First-principles data

Crystal & Space group & System & Theory & Remark & Result & measured \\
\hline
MgLaAu2Zn2 & C2/m & - & mBEEF & - & density of states N(E) averaged over approximately E$_{F}$ ± 0.2 eV 0.549 states/eV per atom & - \\
Fe$_{4}$Pt$_{3}$ & #139 & - & DFT (PBEsol) & - & calculated VBM–CBM gap 0.00 eV & - \\
Ca$_2$MoO$_6$Ru & C2/m & - & HSE03 & - & calculated VBM–CBM gap 0.00 eV & - \\
FeCo$_{3}$Pt & #11 & - & PET-OMat-S (machine-learned potential) & without LO-TO splitting & highest Γ-point phonon frequency 245 1/cm & - \\
SnPt$_{2}$Se$_{6}$ & #12 & +1% uniaxial deformation along [010] & rev-vdW-DF2 & doubtful: the gap is so narrow that the bands may be inverted & CBM effective mass 0.38 m_0 & - \\
LiF$_{2}$H & #166 & +4.5% (11$\bar{2}$0) biaxial strain & DFT (PBEsol) & doubtful & static dielectric constant 12.3 & - \\
CaCo$_{2}$AsP & #107 & - & r2SCAN meta-GGA & - & density of states N(E) averaged over approximately E$_{F}$ ± 0.2 eV 0.462 states/eV per atom; electron spin polarization in an energy window around E$_{F}$ 21.59 %; largest atomic spin magnetic moment 0.727 Bohr magnetons & - \\
Hf$_{4}$InC$_{2}$Bi & #187 & same cell size and shape as Hf$_{4}$InC$_{2}$Sb & r2SCAN meta-GGA & - & density of states N(E) averaged over approximately E$_{F}$ ± 0.2 eV 0.280 states/eV per atom & - \\
C$_{5}$H$_{4}$N$_{2}$O$_{3}$S$_{2}$ & #2 & at p = 1 GPa & r²SCAN+rVV10 & - & V/N 10.2 Å³/atom & C5H4N2O3S2 (P-1) at ambient pressure: volume = 11.38 Å³/atom (293 K, diffraction) \\
TiSiGe & #13 & -1.5% (010) biaxial strain & r2SCAN meta-GGA & - & lattice constant a 4.802 Å; unit cell dimension b 8.692 Å; length of lattice vector c 4.798 Å; ρ 5.662 g cm⁻³; mean nearest-neighbour distance 2.539 Å; minimum distance from Ti to its nearest neighbors 2.545 Å & - \\
Na$_{2}$Cu$_{2}$CaBi$_{2}$ & #166 & - & r2SCAN meta-GGA & - & density of states N(E) averaged over approximately E$_{F}$ ± 0.2 eV 0.081 states/eV per atom; arithmetic mean of the Voigt and Reuss shear moduli 24.60 GPa; VRH Young's modulus 60.25 GPa; elastic stiffness c11 95.84 GPa; elastic stiffness c12 32.46 GPa; elastic stiffness c13 14.63 GPa & - \\
VRu$_{2}$Ga & #131 & - & BLYP & - & calculated VBM–CBM gap 0.00 eV & - \\